Simulation summary

1. NaMnF4 (P21/c): DFT-r2SCAN cell volume per atom 13 Å³/atom [experiment: volume = 12.78 Å³/atom (diffraction)]